We ran r²SCAN+rVV10 on ThTe2Br2 (space group C2/m) and found that its atomic volume is 35.3 Å^3/atom.
When K2TaNbO6 (space group R3m) is calculated with HSE06, the calculated minimum direct energy gap is 3.74 eV and the mass per unit volume is 5.81 g cm⁻³.
When NbPSe (space group Immm) is calculated with r2SCAN, the magnetization M is 0.00 Bohr magnetons per atom.
When rhombohedral BiI<sub>3</sub> (space group No. 148) is calculated with r²SCAN+D4, the closest approach in energy of the top valence band to the next lower band around the VBM is 0.01 eV, the smallest principal effective mass of holes is 2.13 m_e, the effective hole mass m<sub>h</sub>* along the direction of largest mass is 2.78 m_e, the splitting between the top two valence bands at the VBM is 0.20 eV and the limited density-of-states mass m<sub>de</sub> for electrons is 1.55 m_e.
We ran PBE on Mg<sub>6</sub>PdAl<sub>2</sub> (space group No. 189) and found that its atomic volume is 19.8 Å^3/atom.
When Ca<sub>2</sub>GaGeN (space group No. 11) is calculated with HSE06, the calculated E<sub>g</sub> is 0.41 eV.
We ran r2SCAN on Nb<sub>2</sub>FeH<sub>2</sub> (space group No. 139) and found that its max. atomic moment is 2.21 Bohr magnetons, its net magnetization is 0.00 T, its absolute DOS spin polarization at E<sub>F</sub> is 0.0 % and its E(lowest non-FM order) − E(FM) is -5 meV per magnetic atom.
When ThSnSe (space group No. 129) is calculated with PBEsol with the coupling to phonons, the electronic heat capacity coefficient γ<sub>el</sub> is 2.95 mJ/(mol K²).
When Pb<sub>2</sub>HgO<sub>2</sub>Cl<sub>2</sub> (space group No. 12) is calculated with r²SCAN+rVV10, averaged at 300 K, the average hole effective mass is 1.05 m_e.
When YPtI (space group No. 166) is calculated with r²SCAN+rVV10, the heat of formation is -1.25 eV atom⁻¹.
We ran r²SCAN+rVV10 on SrZn2Sb2 (space group P-3m1) and found that its atomic volume is 26.8 Å^3/atom. Measurements on SrZn2Sb2 (P-3m1) find a volume of 27.06 Å³/atom (diffraction).
When Rb<sub>3</sub>BN<sub>2</sub> (space group No. 15) is calculated with r²SCAN+rVV10, the magnetization M is 0.00 Bohr magnetons per atom.